Calculated properties

Crystal	Symmetry	System	Theory	Remark	Result	observed
PbSnSeTe	R3m	-2.4% biaxial strain in the (0001) plane	DFT-PBEsol	-	lowest zone-center optical phonon frequency (negative if imaginary) 37.42 cm⁻¹	-
lithium manganese arsenide Li7MnAs4	P-42m	-	DFT-PBE	-	density of states within about 0.4 eV of the Fermi energy 0.256 states/eV per atom; spin polarisation near the Fermi level 72.16 %; largest single-site spin moment (m_max) 2.362 μB	-
K	Im-3m	-	DFT-r2SCAN	-	mean atomic volume 76.4 Å3/atom	volume = 72.23 Å³/atom (78 K, diffraction)
chromium niobium sulfide CrNbS4	P-6m2	at 2 GPa	revPBE+SOC	doubtful	theoretical band gap Eg 0.00 eV	-
cesium rubidium chloride CsRbCl8	Pc	-	AM05	-	theoretical minimum direct band gap 2.489 eV	-
CsRbBr8	Pc	-	AM05	doubtful	electron effective mass m* 4.88 m_e	-
Co (cobalt metal)	Fm-3m	-	DFT-PBE	doubtful	spin polarisation near the Fermi level -72.81 %	-
hafnium zirconium selenide HfZr3Se8	C2/c	-	MACE-MPA-0+D3(BJ) (machine-learned potential)	-	mean atomic volume 23.1 Å3/atom	-